{"compound": "Ga3Al2BN6", "space_group": "Cm", "method": "DFT-LDA", "harmonic mean of the directional hole effective masses [m₀]": 0.776}
{"compound": "B1 lead monotelluride", "system": "uniaxial strain ∥ [001]: +1.2%", "method": "DFT (PBEsol)", "lowest ω_opt(Γ) (< 0 if imaginary) [cm-1]": 24.17}
{"compound": "InSc2N3", "space_group": "I4/mmm", "method": "DFT (r2SCAN)", "elastic constant C33 [GPa]": 340.0, "elastic constant C44 [GPa]": 149.1, "Poisson's ratio (Voigt–Reuss–Hill average)": 0.224, "polycrystalline longitudinal elastic wave velocity vl [km s⁻¹]": 8.181, "polycrystalline transverse sound velocity [km s⁻¹]": 4.877, "Debye temperature from elastic constants [K]": 703.8}
{"compound": "ordered Hf0.25Zr0.75O2", "space_group": "P-4m2", "method": "PET-MAD-S 1.6+D3(BJ) (machine-learned potential)", "volume [Å³ per atom]": 11.1}
{"compound": "Sc2InGaS6", "space_group": "Cm", "method": "DFT (PBE)", "harmonic mean of the directional hole effective masses [m₀]": 0.770}
{"compound": "SnGeSi", "space_group": "P3m1", "system": "uniaxial strain ∥ [11-20]: -3%", "method": "DFT (r2SCAN)", "calculated band gap [eV]": 0.00}
{"compound": "cubic perovskite SrNbO3", "space_group": "Pm-3m", "system": "+1% (001) biaxial strain, out-of-plane dimension fixed", "method": "DFT (r2SCAN)", "electronic density of states near the Fermi level (within about 0.2 eV) [states/eV per atom]": 0.250, "elastic strain energy [meV atom⁻¹]": 3.301, "average in-plane normal stress (+ tensile, − compressive) [GPa]": 4.298}
{"compound": "awaruite (Ni3Fe)", "method": "EAM (force field)", "lowest ω_opt(Γ) (< 0 if imaginary) [cm-1]": 209.2}
{"compound": "NaBiO2", "space_group": "P4mm", "method": "PBE+D3(BJ)", "remark": "without LO-TO splitting", "highest phonon wavenumber at q = 0 (without LO–TO splitting) [cm-1]": 384}
{"compound": "In2Ga4As5Sb", "space_group": "P3m1", "system": "uniaxial strain ∥ [11-20]: -2%", "method": "DFT (r2SCAN)", "volume [Å³ per atom]": 25.4}
{"compound": "WSiC2", "space_group": "P3m1", "system": "-2% biaxial strain in the (0001) plane", "method": "SevenNet-0 (machine-learned potential)", "elastic strain energy [meV atom⁻¹]": 8.491, "average in-plane normal stress (+ tensile, − compressive) [GPa]": -6.251}
{"compound": "titanium disulphide", "space_group": "P63/mmc", "system": "at 4 gigapascals", "lab value": "TiS2 (C2/m) at ambient pressure: volume = 39.12 Å³/atom (diffraction)", "method": "DFT (PBEsol)", "volume [Å³ per atom]": 17.1}
{"compound": "ordered KTa0.5Nb0.5O3", "space_group": "P4/mmm", "system": "applied [001]–[100] shear of +3.6%", "method": "r2SCAN+D3(BJ)-ATM", "remark": "doubtful", "harmonic mean of the directional hole effective masses [m₀]": 1.527}
{"compound": "ordered Hf0.5Zr0.5O2", "space_group": "P-4m2", "method": "PET-OMat-S (machine-learned potential)", "remark": "without LO-TO splitting", "highest phonon wavenumber at q = 0 (without LO–TO splitting) [cm-1]": 640}
{"compound": "ordered GaAs0.75Sb0.25", "space_group": "Pmm2", "method": "DFT (PBE)", "formation energy per atom [eV atom⁻¹]": -0.29}
{"compound": "BiSbSTe2", "system": "nanosheet, +3% in-plane biaxial strain", "method": "DFT (PBEsol)", "remark": "doubtful", "EA [eV]": 4.88}
{"compound": "Ti6BSi2", "space_group": "P-62m", "method": "DFT (r2SCAN)", "density of states at the Fermi energy [states/eV per atom]": 0.526}
{"compound": "EuFe2PAs", "space_group": "I4mm", "method": "WC", "highest spin magnetic moment among all atomic sites [Bohr magnetons]": 6.613}
{"compound": "Co2HfV2", "space_group": "I4/mmm", "method": "DFT (PBEsol)", "calculated density [g/cm3]": 9.395, "average distance from each atom to its closest neighbor [Å]": 2.394, "cell length a [Å]": 3.797, "unit cell dimension c [Å]": 9.766, "average nearest-neighbor distance at the 5-coordinate V site [Å]": 2.294}
{"compound": "Pb2ZrTiO6", "space_group": "Imm2", "system": "+0.75% shear strain between [001] and [010]", "method": "DFT (r2SCAN)", "harmonic mean of the directional hole effective masses [m₀]": 0.569, "elastic strain energy [meV atom⁻¹]": -0.306, "shearing stress (τ) [GPa]": -0.065}
{"compound": "AsAlO3", "space_group": "R3m", "system": "at 3 gigapascals", "method": "PBEsol+D3(BJ)", "volume [Å³ per atom]": 10.6}
{"compound": "Ni4Bi3Sb", "space_group": "P-6m2", "method": "MACE-MPA-0 (machine-learned potential)", "lowest ω_opt(Γ) (< 0 if imaginary) [cm-1]": 59.40}
{"compound": "TiWRu2", "space_group": "P4/mmm", "system": "-3% (001) biaxial strain", "method": "DFT (PBE)", "electronic density of states near the Fermi level (within about 0.2 eV) [states/eV per atom]": 0.682, "mean carrier speed at the Fermi energy [10⁵ m/s]": 4.996, "average in-plane normal stress (+ tensile, − compressive) [GPa]": -10.37}
{"compound": "SrCaZr2O6", "space_group": "P4/mmm", "method": "DFT (PBE)", "volume [Å³ per atom]": 14.4}